At the MACE-MPA-0 (machine-learned potential) level, Pd4SiGe3 (space group Pm) (remark: without LO-TO splitting) shows a top optical phonon of 290 cm⁻¹. At the PET-OMat-S+D3(BJ) (machine-learned potential) level, AlB₂P₂Sb (space group P3m1) (at a pressure of 2.5 GPa) (remark: without LO-TO splitting) shows a top optical phonon of 743 cm⁻¹. At the PET-OMat-S (machine-learned potential) level, MnFe₂Co₃ (space group P4/mmm) (remark: without LO-TO splitting) shows a top optical phonon of 280 cm⁻¹. According to PBEsol, Ba₂ZrSnO₆ (space group P4/mmm) ((110) biaxial strain, ε_∥ = +2.4%, ε_⊥ = 0) (remark: without LO-TO splitting) has a top optical phonon of 712 cm⁻¹. According to PBE, GeSi5N8 (space group Pm) (+3% uniaxial strain along [010], other dimensions held) (remark: without LO-TO splitting) has a top optical phonon of 983 cm⁻¹. At the optB88-vdW level, a two-dimensional (2D) nanosheet of NiPS₃ (in-plane strain: +4.5%, biaxial) (remark: doubtful; without LO-TO splitting) shows a top optical phonon of 496 cm⁻¹. At the PBEsol level, BaCaTi2O6 (space group Amm2) (remark: without LO-TO splitting) shows a top optical phonon of 788 cm⁻¹. At the SevenNet-0 (machine-learned potential) level, BaZrO₃ (space group I4/mcm) (-0.5% uniaxial strain parallel to [001]) (remark: without LO-TO splitting) shows a top optical phonon of 782 cm⁻¹. Experimentally, unstrained BaZrO3 (cubic perovskite, Pm-3m) has a highest zone-centre phonon of 520 cm⁻¹ (ceramic, IR spectroscopy). According to MACE-MPA-0 (machine-learned potential), VTiN₂ (space group P3̄m1) (remark: without LO-TO splitting) has a top optical phonon of 519 cm⁻¹. At the r²SCAN+D4 level, InAs (remark: without LO-TO splitting) shows a top optical phonon of 213 cm⁻¹. In the lab, it shows a highest zone-centre phonon of 217.4 cm⁻¹ (zincblende, 300 K, polarized micro-Raman). At the PET-MAD-S 1.6 (machine-learned potential) level, Ni₂SSe (space group P6̄m2) (remark: without LO-TO splitting) shows a top optical phonon of 249 cm⁻¹. According to PBEsol, hexagonal NiSe (space group P63/mmc) (at 2.5 GPa) (remark: without LO-TO splitting) has a top optical phonon of 243 cm⁻¹. According to LDA, SiGe (space group P3̄m1) (remark: without LO-TO splitting) has a top optical phonon of 484 cm⁻¹. In the lab, Si0.5Ge0.5 (diamond-type random alloy, Fd-3m) shows a highest zone-centre phonon of 490 cm⁻¹ (film, 300 K, Raman scattering). At the PBEsol level, In₂GaAs₃ (space group P3m1) ((0001)-plane biaxial strain: +3%) (remark: without LO-TO splitting) shows a top optical phonon of 242 cm⁻¹. At the rigid-ion Morse (force field) level, SrAl₂TiO₆ (space group I4̄2m) (remark: doubtful: it relaxed to a cell whose proportions differ from the given one's by over 8%; without LO-TO splitting) shows a top optical phonon of 877 cm⁻¹. According to PBE, zinc-blende AlAs (space group F-43m) (-2% uniaxial strain along [111]) (remark: without LO-TO splitting) has a top optical phonon of 354 cm⁻¹. As measured, unstrained AlAs (zinc blende, F-43m) has a highest zone-centre phonon of 363 cm⁻¹ (Raman). At the LDA level, SnSi₃ (space group P3m1) (-1.6% uniaxial strain parallel to [112̄0]) (remark: without LO-TO splitting) shows a top optical phonon of 463 cm⁻¹. At the PET-OMAD-S (machine-learned potential) level, Mg₆S₃Se₂Te (space group Cm) (remark: without LO-TO splitting) shows a top optical phonon of 350 cm⁻¹. At the MACE-MPA-0 (machine-learned potential) level, NiAuSn₈ (space group C222) (remark: without LO-TO splitting) shows a top optical phonon of 159 cm⁻¹. At the SevenNet-l3i5 (machine-learned potential) level, Ba₂CoNiSe₄ (space group P4mm) (remark: without LO-TO splitting) shows a top optical phonon of 227 cm⁻¹. According to MACE-MPA-0 (machine-learned potential), Tl₄HfSnF₁₂ (space group P3̄m1) (remark: without LO-TO splitting) has a top optical phonon of 563 cm⁻¹. At the PBEsol level, InAlO₃ (space group R3c) ((0001)-plane biaxial strain: +1.5%) (remark: without LO-TO splitting) shows a top optical phonon of 655 cm⁻¹. At the Stillinger-Weber (force field) level, CdHgTe₂ (space group P3m1) (remark: without LO-TO splitting) shows a top optical phonon of 198 cm⁻¹. At the SevenNet-l3i5 (machine-learned potential) level, orthorhombic perovskite LaCrO₃ (remark: not the ground state; without LO-TO splitting) shows a top optical phonon of 701 cm⁻¹.